| formula | space group | case | method | remark | result | experiment |
|---|---|---|---|---|---|---|
| Ba2 O6 Sn1 Zr1 | P4/mmm, #123 | - | SevenNet-l3i5 (machine-learned potential) | - | volume 15.0 Å³ per atom | - |
| Ge2 Ni2 Yb1 | I4/mmm, #139 | [001] axis strained uniaxially by -1.5% | PBEsol | 4f levels left out | calculated band gap 0.00 eV | unstrained Ge2 Ni2 Yb1 (I4/mmm): band gap = 0 eV (a metal, no gap) |
| Fe1 Li4 N2 | Immm, #71 | - | r²SCAN | doubtful: this method may have relaxed the cell to another structure than the given one | volume 12.4 Å³ per atom | - |
| Mo1 Se4 V1 | Cm, #8 | - | r²SCAN+D3(BJ) | - | formation energy -0.75 eV per atom | - |
| HfTiP | P-62m | -0.5% uniaxial strain along [11-20] | r²SCAN | - | volume 15.9 Å³ per atom | - |
| ZrCrIr6 | P4/mmm | on the lattice of TaCrIr6 | MS0 | - | net magnetic moment 0.16 μB per atom | - |
| Co1 Cr1 Te1 | Cmcm, #63 | pressure: 4 GPa | HSE06+D3(BJ) | - | density of states within about 0.2 eV of the Fermi level 0.330 states/eV per atom; shear modulus (Hill average) 70.65 GPa; Young's modulus (Hill average) 174.0 GPa; Poisson's ratio (Hill average) 0.231 | - |
| Rh1 Sb2 | P2_1/c, #14 | [100] axis strained uniaxially by +2.4% | r²SCAN | - | lattice constant a 6.816 Å; lattice constant b 6.578 Å; lattice constant c 6.746 Å; density 8.566 g/cm³; mean distance to the nearest neighbour 2.632 Å; shortest distance from Sb to its first shell of neighbours 2.605 Å | Rh1 Sb2 (P21/c): a = 6.616, b = 6.56, c = 6.686 Å (powder, on the paper's own axes); unstrained Rh1 Sb2 (P21/c): density = 9 g/cm³ (X-ray density) |